sodium chloride, +1.6% biaxial strain in the (110) plane / rSCAN / V/N 22.0 Å³ per atom [measured: unstrained NaCl (Fm-3m): volume 22.42 Å³/atom (295 K, diffraction)]
Ag$_{3}$Co (I4/mmm) / EAM (force field) (remark: not the ground state) / frequency of the lowest Γ-point optical mode (negative values denote imaginary frequencies) 120.0 cm^-1
TaPd$_{6}$Zn (P4/mmm) / r²SCAN / E$_{form}$ -0.49 eV atom⁻¹
TiCuAl2 (I-4m2) / HSEsol / frequency of the lowest Γ-point optical mode (negative values denote imaginary frequencies) 165.7 cm^-1